First-principles data

When NaSb₃F₁₀ (Cm, monoclinic) is calculated with HSE06, the calculated lowest direct bandgap is 5.88 eV. Experimentally, NaSb3F10 (P63) has a band gap of 5.0 eV.